DFT results

CoFe4GeC2 (I4/mcm) / DFT (PBE) / volume: 10 Å³/atom
Co8Ta3Ti (P3m1), -1.5% [0001] uniaxial strain / EAM (force field) / volume: 13 Å³/atom
anatase titania (I4_1/amd) / LDA+U / volume: 11 Å³/atom; vs observed: volume = 11.17 Å³/atom (diffraction)
D022 Ga3Nb / DFT (PBEsol) / volume: 15 Å³/atom; vs observed: volume = 15.69 Å³/atom (diffraction)
Ni2GeBi (Amm2) / DFT (PBE) / volume: 17 Å³/atom
NiCo2Si6 (I4/mmm), (110) in-plane biaxial strain of +1.6% / GFN1-xTB (tight binding) / volume: 14 Å³/atom
LiC (P-6m2) / DFT (PBEsol) (remark: doubtful) / volume: 8 Å³/atom; vs observed: LiC (Immm): volume = 11.99 Å³/atom (diffraction)
TbTe2 (P4/nmm), (001) in-plane biaxial strain of +2.25% / SevenNet-0 (machine-learned potential) / volume: 30 Å³/atom
CoAuSn8 (C222) / vdW-DF-cx / volume: 24 Å³/atom
FeRhPtAl (Pmmm) / PET-OMat-S (machine-learned potential) / volume: 14 Å³/atom
ordered InAs0.75P0.25 (P-43m) / DFT (LDA) / volume: 27 Å³/atom
PbCd2GeO6 (R3) / PET-OMat-S (machine-learned potential) / volume: 13 Å³/atom
zinc-blende gallium bismuthide / DFT (r2SCAN) / volume: 32 Å³/atom
Sn3Si5 (Cmm2), -2% uniaxial strain along [100] / DFT (LDA) / volume: 24 Å³/atom
Au2Zr (I4/mmm) / DFT (r2SCAN) / volume: 19 Å³/atom
Zn2Nb (Fd-3m) / DFT (PBEsol) / volume: 14 Å³/atom; vs observed: Zn2Nb (P63/mmc): volume = 15.02 Å³/atom (diffraction)
Al2GaInP4 (R3m), (10-10) in-plane biaxial strain of -0.75% / MACE-MPA-0 (machine-learned potential) / volume: 22 Å³/atom
HfSi7C8 (P3m1) / GFN1-xTB (tight binding) / volume: 12 Å³/atom
Cs3NbAl2Ge3 (P-62m) / PET-OMat-S (machine-learned potential) / volume: 35 Å³/atom
HfZrCN (R3m) / DFT (PBE) / volume: 12 Å³/atom
TaWMo2P4 (Amm2) / DFT (r2SCAN) / volume: 15 Å³/atom
TiTaAl2 (C2/m), +1.5% uniaxial strain along [010] / MACE-MPA-0 (machine-learned potential) / volume: 16 Å³/atom
Al2ScAs3 (P-6m2) / DFT (PBEsol) / volume: 19 Å³/atom
wurtzite gallium(III) arsenide (P6_3mc) / DFT (LDA) / volume: 22 Å³/atom; vs observed: GaAs (F-43m): volume = 22.59 Å³/atom (diffraction)
YbZrS2F2 (P4mm) / DFT (PBEsol) / volume: 14 Å³/atom
Ni3Co3Cu2 (R-3m) / DFT (PBE) / volume: 11 Å³/atom
sigma-phase AlTa2 / PET-OMAD-S (machine-learned potential) / volume: 17 Å³/atom
Sr2H2ClBr (P4mm) / PET-MAD-S 1.6+D3(BJ) (machine-learned potential) / volume: 20 Å³/atom
Pd5Ca (P6/mmm) / DFT (PBEsol) / volume: 17 Å³/atom; vs observed: volume = 16.15 Å³/atom (diffraction)
ordered Ga0.8Al0.2As (Cm), -1% [010] uniaxial strain / PET-MAD-S 1.6+D3(BJ) (machine-learned potential) / volume: 22 Å³/atom
CrMn3Ge4 (R3), -2.4% uniaxial strain along [0001] / PET-OMat-S (machine-learned potential) / volume: 14 Å³/atom
alpha-Si3N4 (P31c) / PET-OMat-S (machine-learned potential) / volume: 11 Å³/atom; vs observed: volume = 10.49 Å³/atom (diffraction)